Computed values

PBE run on FeO [P42/mmc], (101) surface, 4.9 Å film (remark: not the ground state) finished: calculated band gap = 0.00 eV
PBEsol run on ordered SrZr0.5Ti0.5O3 [Fm-3m] finished: calculated band gap = 2.42 eV
HSE06@PBE run on (0001) corundum-type gallia surface, film 9.0 angstroms in thickness finished: calculated band gap = 4.54 eV; vs experiment: bulk Ga2O3 (α, corundum, R-3c): band gap = 5.1 eV
PBE+D3(BJ) run on Sc2Te3 (scandium(III) telluride) [R-3m], two-dimensional crystal, 2L finished: calculated band gap = 0.29 eV
PBE run on TlGaSeTe [Fmmm] finished: calculated band gap = 0.30 eV
PW91 run on ordered Hf0.75Zr0.25SiS [I4mm] finished: calculated band gap = 0.00 eV
r²SCAN run on 2H-WSSe [P63mc], sheet, 1 layer finished: calculated band gap = 1.84 eV; vs experiment: WSSe (P3m1): optical gap = 1.84 eV (film, 1 layer, photoluminescence band centre)
HSE06 run on (100) K2PdAs2 surface [Cmcm], film 6.6 angstroms in thickness finished: calculated band gap = 1.33 eV